Calculated properties

| crystal | symmetry | system | functional | atomic volume [A^3/atom] | measured |
|---|---|---|---|---|---|
| scheelite-type calcium molybdate | I4$_1$/a | +1.6% (100) biaxial strain | GGA-PBEsol | 13.0 | unstrained CaMoO4 (I41/a): volume 12.99 Å³/atom (298 K, diffraction) |